Calculated properties

We ran DFT-r2SCAN on Li4CoO3 (space group Cc) and found that its highest spin magnetic moment among all atomic sites is 2.520 μ_B. We ran DFT-PBEsol on tetragonal zirconium oxysulfide (space group P-4m2, No. 115) and found that its lattice parameter a is 3.709 Å, its crystal density is 4.072 g/cm3, its average nearest-neighbor distance ⟨d_NN⟩ is 2.200 Å, its shortest Zr nearest-neighbour distance is 2.009 Å and its longest Zr bond length in the first coordination shell is 2.391 Å. In the lab, ZrOS (phase not stated) shows a density of 4.87 g/cm³. When MnCoNi2 (space group Pmmm) is calculated with DFT-PBEsol, the atomic volume is 10.7 Å3/atom. When half-Heusler VFeSb is calculated with DFT-PBE, the frequency of the lowest Γ-point optical mode (negative values denote imaginary frequencies) is 211.4 cm^-1. We ran PET-OMAD-S+D3(BJ) (machine-learned potential) on rhombohedral ordered In0.5Ga0.5Te (space group R3m, No. 160) and found that its isotropic shear modulus μ (Hill approximation) is 16.63 GPa, its Young's modulus (Voigt–Reuss–Hill average) is 42.34 GPa, its second-order elastic constant C11 is 63.93 GPa, its second-order elastic constant C12 is 24.46 GPa, its second-order elastic constant C13 is 16.42 GPa and its second-order elastic constant C33 is 44.19 GPa. When rhombohedral Li2TaNbS6 (space group R3, No. 146) is calculated with HSE06@PBE, the theoretical direct gap E_g,dir is 2.193 eV. We ran r2SCAN+rVV10 on rhombohedral GeGa2Te4 (space group R-3m, No. 166) (remark: doubtful: it includes the strain energy of another functional's geometry) and found that its formation energy per atom is -0.17 eV per atom. When monoclinic Ge2CO6 (space group C2, No. 5) (-0.8% (001) biaxial strain) is calculated with DFT-PBEsol, the ΔE vs. the undeformed cell is 0.594 meV per atom and the mean in-plane normal stress in the tension-positive convention is -0.915 GPa. We ran DFT-PBEsol on an atomically thin sheet of ordered NbSe0.5Te1.5 (uniaxially strained by +1.6% along a shortest lattice vector, transverse dimensions unchanged) and found that its density of states within about 0.2 eV of the Fermi energy is 0.883 states/eV per atom, its ΔE vs. the undeformed cell is 1.005 meV per atom and its uniaxial stress (tension positive) is 0.901 N/m. We ran DFT-PBEsol on a sheet of Cd2SSe (remark: doubtful) and found that its IP is 4.91 eV. We ran MACE-MPA-0 (machine-learned potential) on an atomically thin sheet of H2MnO2 (biaxially strained in plane by +2%) and found that its ΔE vs. the undeformed cell is 4.247 meV per atom and its avg. in-plane σ_2D (tension > 0) is 1.622 N/m. When hexagonal Na3Sb (space group P63/mmc) (-1.5% biaxial strain in the (0001) plane) is calculated with WC (remark: without LO-TO splitting), the highest Γ-point phonon frequency is 212 cm^-1. When orthorhombic ordered Si0.25Ge0.75O2 (space group Immm, No. 71) (-3% (001) biaxial strain) is calculated with MACE-MPA-0 (machine-learned potential), the atomic volume is 8.8 Å3/atom. When orthorhombic chromium sulfide bromide (space group Pmmn, No. 59) (uniaxial strain ∥ [001]: +1.6%) is calculated with B3LYP, the magnetic moment is 1.00 μ_B/atom. In experiments on unstrained CrSBr (orthorhombic layered van der Waals, Pmmn), the saturation moment per atom is 0.9167 μB (single crystal, in a saturating field, magnetization). We ran PET-OMat-S (machine-learned potential) on AgIn4AuSn4 (space group C2) (+0.8% biaxial strain in the (010) plane) and found that its atomic volume is 26.2 Å3/atom. We ran DFT-PBE on trigonal InAlPAs (space group P3m1, No. 156) (-1.6% (0001) biaxial strain) and found that its frequency of the lowest Γ-point optical mode (negative values denote imaginary frequencies) is 64.13 cm^-1.